Calculated properties

Q: What does DFT (LDA) give for a (100)-oriented slab of ZrGa$_3$ (about 10 Å thick, with Cd for the outermost Ga)?
A: The calculated E$_{gap}$ is 0.0 eV.

Q: What does DFT-HSE06 give for a (100)-oriented slab of Ga$_5$As$_2$Sb$_3$ (about 8 Å thick ({110} on the underlying cubic axes))?
A: The calculated E$_{gap}$ is 1.4 eV.

Task: estimate the DFT-PBEsol result for the (010) surface of cotunnite-type CaH2 (Pnma) (3.5 Å film).
Answer: calculated E$_{gap}$ 3.2 eV

Q: What does PBE0@PBE give for the (11$\bar{2}$0) surface plane of Cd$_2$STe (R3m, no. 160) (8.9 Å film)?
A: The calculated E$_{gap}$ is 2.8 eV.

Q: What does HSE06@PBE give for the (11$\bar{2}$0) surface plane of Zn$_2$SeTe (P3m1, no. 156) (6.1 Å film)?
A: The calculated E$_{gap}$ is 2.9 eV.
Experiment gives bulk ZnSe0.5Te0.5 (alloy, F-43m) a band gap of 2.12 eV.

Q: What does HSE06@PBE give for Li2O (Fm-3m)?
A: The calculated E$_{gap}$ is 6.6 eV.
In the lab, it shows an optical gap of 6.6 eV (optical absorption).

Task: estimate the DFT (LDA) result for the (11-20) surface of Ga3PAsSb (P3m1) (6.2 Å film).
Answer: calculated E$_{gap}$ 0.3 eV

Task: estimate the PBE0@PBE result for an isolated sheet of CdPbO$_2$ (P4mm, no. 99) (2 layers).
Answer: calculated E$_{gap}$ 3.2 eV